First-principles data

| Formula | Space group | Method | Bulk modulus K [GPa] | measured |
|---|---|---|---|---|
| NdBiSbO4Br | I4/mmm, No. 139 | MACE-MPA-0 (machine-learned potential) | 76 | - |
| PbO | Fm-3m, No. 225 | N12 | 97 | PbO (phase not stated): bulk modulus 23.1 GPa |
| AgAl5 | P4/mmm | PET-OMat-S (machine-learned potential) | 78 | - |
| TaW7 | Cmmm, No. 65 | PBEsol | 310 | - |
| Ti2MoCo6Ni3 | R3m, No. 160 | r2SCAN | 245 | - |
| EuPtAl2 | R-3m | PBEsol | 70 | - |
| Sc3As2S | P6_3/mmc, No. 194 | PET-OMat-S (machine-learned potential) | 86 | - |
| alpha-Sc | - | MACE-MPA-0 (machine-learned potential) | 39 | bulk modulus 56.6 GPa (CRC Handbook value) |
| Gd2Pd6In | P-3m1, No. 164 | PBEsol | 120 | - |
| SrIn2 | P6/mmm, No. 191 | PBEsol | 36 | - |
| Cu2CdGeS2Se2 | C2, No. 5 | MACE-MPA-0 (machine-learned potential) | 59 | - |
| MnCoNiAu6 | Cm, No. 8 | SevenNet-0 (machine-learned potential) | 127 | - |